DFT results

Ca5CdO6 (Cm) (-1.5% uniaxial strain along [100]) was studied in PBE (remark: doubtful), where its reciprocal of the direction-averaged inverse hole effective mass equals 1.957 m_0. Sc4Al3Ru (Im-3m) was studied in PET-OMat-S (machine-learned potential), where its incompressibility equals 93 GPa. When unstrained ZrSiS (tetragonal PbFCl-type, P4/nmm) is measured, the highest zone-centre phonon is 347 cm⁻¹ (single crystal, 300 K, Raman spectroscopy). zirconium silicon sulfide (P4/nmm, No. 129) (+1.6% strain along the [100] axis, no transverse cell relaxation) was studied in PET-MAD-S 1.6 (machine-learned potential) (remark: without LO-TO splitting), where its top zone-centre optical mode equals 317 cm^-1. Within PBE+D3(BJ), WMoS3Se (Cm, No. 8) ([001], [010] shear strain component = +6.75%) is found to have a strain energy of 22.67 meV per atom and a shearing stress of 5.959 GPa. Within PBE, SnSi11 (Cm) (at 2 GPa) (remark: doubtful: the gap is so narrow that the bands may be crossed or inverted) is found to have a calculated minimum direct band gap of 0.048 eV. Within MACE-MPA-0 (machine-learned potential), CSi2 (P-3m1, No. 164) (uniaxial strain ∥ [11-20]: +1.5%) is found to have an atomic volume of 12.8 Å³ per atom. As measured, LiTaO3 (R3c) has a volume of 10.57 Å³/atom (293 K, diffraction). LiNbO3-type lithium tantalate was studied in PBE, where its atomic volume equals 10.9 Å³ per atom. HfSTe (P-3m1, No. 164) (cell parameters taken from MoSTe) was studied in PBE+D3(BJ), where its electronic density of states near the Fermi level (within about 0.2 eV) equals 0.761 states/eV per atom. In the lab, unstrained CoGa3 (P42/mnm) shows a = 6.23, c = 6.431 Å (diffraction). CoGa3 (P42/mnm) (-1% uniaxial strain along [100]) was studied in PBE, where its cell length c equals 6.512 Å, its density ρ equals 7.005 g cm⁻³, its nearest-neighbor distance averaged over all atoms equals 2.372 Å, its minimum first-shell distance around Ga equals 2.359 Å, its longest Ga–neighbour distance in the first coordination sphere equals 2.906 Å and its avg. transverse strain εT equals 0.286 %. Within PET-OMAD-S (machine-learned potential), TaMoN2 (Imm2) (-1.2% uniaxial strain along [010]) is found to have an atomic volume of 10.2 Å³ per atom. Ta3NbC4 (Pmm2) (+0.5% uniaxial strain along [001]) was studied in PBEsol, where its electronic density of states near the Fermi level (within about 0.2 eV) equals 0.854 states/eV per atom. Within SevenNet-0 (machine-learned potential), HfZr2Ti2N5 (C2/m, No. 12) ((001) biaxial strain, ε = +1%) is found to have an atomic volume of 11.3 Å³ per atom. In experiments on unstrained AlSb (zincblende, F-43m), the smallest direct gap is 2.22 eV (298 K, electroreflectance). Within HSE06, aluminum antimonide (F-43m, No. 216) (-2.4% strain along the [110] axis, no transverse cell relaxation) is found to have a calculated minimum direct band gap of 2.423 eV. GdSb (I4/mmm) was studied in revPBE, where its electronic density of states near the Fermi level (within about 0.4 eV) equals 0.165 states/eV per atom and its largest atomic spin magnetic moment equals 7.136 μB. Within PBEsol, MnFePtNi9 (Amm2, No. 38) ((001) biaxial strain, ε = -1.2%) is found to have an a of 3.484 Å, a cell length b of 4.947 Å, a cell length c of 15.18 Å, a density ρ of 10.59 g cm⁻³, a nearest-neighbor distance averaged over all atoms of 2.448 Å and a minimum first-shell distance around Pt of 2.473 Å. CoRu3Si8 (Pm-3m) was studied in r²SCAN, where its atomic volume equals 14.3 Å³ per atom. Within MACE-MPA-0 (machine-learned potential), HfRuTiN3 (P3m1, No. 156) (remark: without LO-TO splitting) is found to have a top zone-centre optical mode of 397 cm^-1. Experimentally, YSe (Fm-3m) has a volume of 23.76 Å³/atom (diffraction). Within LDA, rock-salt yttrium monoselenide (Fm-3m, No. 225) is found to have an atomic volume of 22.4 Å³ per atom. Zn2PBr (P-6m2, No. 187) was studied in LDA, where its electronic density of states near the Fermi level (within about 0.4 eV) equals 0.307 states/eV per atom. Within SevenNet-0 (machine-learned potential), Si5Ge3 (P-43m, No. 215) (uniaxial strain ∥ [110]: -1.5%) is found to have a lowest q = 0 optical phonon frequency ν_opt (minus sign if imaginary) of 117.7 cm^-1. Within PBEsol, a two-dimensional structure of WMoS4 is found to have a calculated minimum direct band gap of 1.825 eV. Within Tersoff (force field), wurtzite SiGe is found to have an atomic volume of 21.3 Å³ per atom. zinc sulfide (P63mc, No. 186) (uniaxial strain ∥ [0001]: +0.75%) was studied in PBEsol, where its avg. transverse strain εT equals -0.143 %. RuO2 (P42/mnm) (+1% uniaxial strain along [001], other dimensions held) was studied in GFN1-xTB (tight binding), where its strain energy equals 1.017 meV per atom and its tension-positive uniaxial stress equals 3.192 GPa. Within PBE, RbCaBr2I (Pmma, No. 51) is found to have a calculated E_gap of 3.53 eV. Within PBEsol, fcc thallium (remark: doubtful) is found to have an energy relative to hcp of 19.21 meV per atom. Within HSE06, B2PN (P-4m2, No. 115) ((001) biaxial strain, ε = -2.4%) is found to have a calculated E_gap of 1.39 eV. In the lab, MgSiN2 (Pna21) shows a smallest direct gap of 6.35 eV (film, optical transmittance). Within PBEsol, orthorhombic magnesium silicon nitride ((010) biaxial strain, ε = +1%) is found to have a calculated minimum direct band gap of 4.330 eV. Experiment gives ZrSe2 (P-3m1) a smallest direct gap of 1.61 eV. zirconium diselenide (P21/c, No. 14) was studied in LDA, where its calculated minimum direct band gap equals 0.651 eV. PbZnO2 (R-3m, No. 166) was studied in rev-vdW-DF2, where its density ρ equals 7.848 g cm⁻³, its nearest-neighbor distance averaged over all atoms equals 2.160 Å, its a equals 3.579 Å, its cell length c equals 34.86 Å and its mean bond length between the Pb site and its 4 nearest neighbours equals 2.319 Å. Within PET-OMat-S+D3(BJ) (machine-learned potential), CdZnSeTe (Pmm2, No. 25) is found to have an atomic volume of 28.4 Å³ per atom. YZr2Ni3Al3 (Imm2, No. 44) was studied in LDA (remark: doubtful: it includes the strain energy of another functional's geometry), where its heat of formation equals -0.63 eV/atom.